DFT results

Ba2Mg4Bi3As (space group Cm) by DFT (PBEsol) -> enthalpy of formation -0.70 eV atom⁻¹
ZrAl2 (space group P6/mmm) by DFT (PBE) -> enthalpy of formation -0.44 eV atom⁻¹; vs expt.: ZrAl2 (C14 Laves, MgZn2 type (hP12), P63/mmc): formation enthalpy = -168.9 kJ/mol (298 K, solution calorimetry in liquid Al)
K2NiF4-type Cs2CdCl4 (space group I4/mmm) by PET-OMat-S (machine-learned potential) -> enthalpy of formation -1.81 eV atom⁻¹; vs expt.: formation enthalpy = -1326 kJ/mol (powder, 298.1 K, solution calorimetry)
AuCu3-type YIn3 (space group Pm-3m) by AM05 (remark: doubtful: it includes the strain energy of another functional's geometry) -> enthalpy of formation -0.49 eV atom⁻¹